Computed values

Crystal; Space group; System; experiment; Theory; Remark; Work function [eV]
Co3Pd (100) surface; #44; t_film = 6.4 Å; -; GGA-PBE; -; 4.21
BaSn3 (0001) surface; #194; t_film = 5.4 Å; -; GGA-PBEsol; -; 2.98
rocksalt HfN (001) surface; #225; t_film = 11.3 Å; HfN (Fm-3m): work function = 3.7 eV; GGA-PBE; -; 2.32
Mg2Cu2SnSb; Pmn21; (100) surface, 6.5 Å film; -; vdW-DF-cx; -; 3.93
Sn2Ge2Se5O3; -; 2D sheet; -; GGA-PBEsol; -; 5.27
fcc Ru (111) surface; -; t_film = 13.0 Å; Ru (hcp, P63/mmc): work function = 4.68 eV (polycrystal); DFT-LDA; -; 5.39
CaBi2 (001) surface; #63; t_film = 9.0 Å; -; r2SCAN+D3(BJ); -; 3.61
Sn2SSe2Te; #6; 2D sheet, 2 ML; -; PBEsol+D3(BJ); doubtful; 5.33
MoSiO4 (100) surface; #65; t_film = 12.7 Å; -; DFT-LDA; -; 6.12
FePdNi (010) surface; #44; t_film = 5.3 Å; -; BLYP; -; 4.01
TiSi2-type TiGe2 (001) surface; -; t_film = 11.0 Å; -; r²SCAN; -; 4.16
C; #166; 2D sheet, 2 ML; C (P63/mmc): work function = 4.8 eV (film, 7 layers, Kelvin probe force microscopy in ultra-high vacuum); DFT-LDA; doubtful; 4.50